First-principles data

formula & symmetry & case & functional & result & measured \\
\hline
vanadium niobium silicide (V₄NbSi₄) & No. 87 & - & r²SCAN & frequency of the lowest Γ-point optical mode (negative values denote imaginary frequencies) -187.6 cm^-1 & - \\
M'-LuO₄Ta & No. 13 & -1.2% biaxial strain in the (100) plane & r²SCAN & frequency of the lowest Γ-point optical mode (negative values denote imaginary frequencies) 104.2 cm^-1; average high-frequency dielectric constant 4.436; long-wavelength refractive index n∞ averaged over polarisation directions 2.106 & unstrained LuO4Ta (M'-type fergusonite, P2/a, P2/c): electronic permittivity = 4.18 (ceramic, 300 K, infrared reflectivity fit) \\
AlIn₄PSb₄ & No. 160 & - & GGA-PBEsol & frequency of the lowest Γ-point optical mode (negative values denote imaginary frequencies) 26.52 cm^-1 & - \\
Zn2OS & Cm & - & SevenNet-l3i5 (machine-learned potential) & frequency of the lowest Γ-point optical mode (negative values denote imaginary frequencies) 71.79 cm^-1 & - \\